Computed values

According to AM05, Y2Hf2O7 (C2/m) has a mean atomic volume of 16.0 Å3/atom. According to PET-OMat-S (machine-learned potential), NiGa₂Se₄ (I4̄2m) has a mean atomic volume of 24.2 Å3/atom. At the r2SCAN+D3(BJ) level, NbSnS₃Se (Cm) shows a mean atomic volume of 23.1 Å3/atom. According to DFT (PBEsol), In₃P₂Sb (P3m1) has a mean atomic volume of 28.2 Å3/atom. According to DFT (r2SCAN), HfGeO₄ (Cmmm) has a mean atomic volume of 11.0 Å3/atom. As measured, HfGeO4 (I41/a) has a volume of 10.34 Å³/atom (diffraction). According to DFT (PBE), Li₉Si₄ (P6₃/mmc) has a mean atomic volume of 15.1 Å3/atom. At the PBE+D3(BJ) level, H₂P₂ZrO₆ (P3̄m1) shows a mean atomic volume of 12.7 Å3/atom. As measured, it has a volume of 12.89 Å³/atom (diffraction). At the PET-OMAD-S (machine-learned potential) level, Mg₂AsBr (P6̄m2) shows a mean atomic volume of 25.6 Å3/atom. According to DFT (PBEsol), WC-type CrC has a mean atomic volume of 8.1 Å3/atom. At the PET-MAD-S 1.6 (machine-learned potential) level, Cs₂PbSnBr₆ (Fm3̄m) shows a mean atomic volume of 40.5 Å3/atom. According to rVV10, W₂Ta₂S₃TeSe₄ (P3m1) has a mean atomic volume of 21.6 Å3/atom. According to SevenNet-l3i5 (machine-learned potential), GeSi₂O₆ (C2) has a mean atomic volume of 13.6 Å3/atom. According to SevenNet-0 (machine-learned potential), zincblende BP has a mean atomic volume of 11.6 Å3/atom. As measured, BP (F-43m) has a volume of 11.68 Å³/atom (diffraction). At the DFT (PBEsol) level, TiVO₄ (Pc) shows a mean atomic volume of 10.0 Å3/atom. At the DFT-LDA level, Al2In2P2AsSb (Pm) shows a mean atomic volume of 24.9 Å3/atom. At the DFT (PBE) level, chalcopyrite CdSnP₂ (I4̄2d) shows a mean atomic volume of 26.2 Å3/atom. At the MACE-MPA-0 (machine-learned potential) level, IrCuAl₄ (I422) shows a mean atomic volume of 15.3 Å3/atom. At the DFT (r2SCAN) level, NaBi (P4/mmm) shows a mean atomic volume of 28.2 Å3/atom. At the AM05 level, NiSi (Pmmn) shows a mean atomic volume of 11.2 Å3/atom. Measurements on NiSi (Pnma) find a volume of 12.15 Å³/atom (diffraction). At the DFT (PBE) level, NiAs-type BiNi shows a mean atomic volume of 20.0 Å3/atom. According to DFT (PBE), Al₂SbAs (P4̄m2) has a mean atomic volume of 26.8 Å3/atom. At the DFT (PBEsol) level, LaYB₄C₄ (P4/m) shows a mean atomic volume of 10.7 Å3/atom. According to MACE-MPA-0+D3(BJ) (machine-learned potential), H₄MgZnO₄ (C2/m) has a mean atomic volume of 8.1 Å3/atom. According to PET-OMat-S (machine-learned potential), VW₂Si₆ (Immm) has a mean atomic volume of 13.4 Å3/atom. At the DFT (PBE) level, HfZrSi2Se2 (P4mm) shows a mean atomic volume of 19.0 Å3/atom. At the PET-OMat-S (machine-learned potential) level, CsTlSnCl₆ (F4̄3m) shows a mean atomic volume of 32.3 Å3/atom. At the DFT (r2SCAN) level, Sc₂Nb₂AuAg (Cm) shows a mean atomic volume of 19.0 Å3/atom. According to PBE+D3, LaB₁₂ (Fm3̄m) has a mean atomic volume of 8.4 Å3/atom. At the DFT (PBE) level, SnGeO₄ (Cmmm) shows a mean atomic volume of 11.2 Å3/atom. At the DFT (PBE) level, Ca₂N (R3̄m) shows a mean atomic volume of 24.2 Å3/atom. When Ca2N (R-3m) is measured, the volume is 24.02 Å³/atom (298 K, diffraction). At the DFT (PBEsol) level, K₆Au₂Si₃Ge₅ (Pm) shows a mean atomic volume of 29.2 Å3/atom. According to DFT (PBEsol), SrHfSi₃O₉ (P6̄c2) has a mean atomic volume of 13.6 Å3/atom.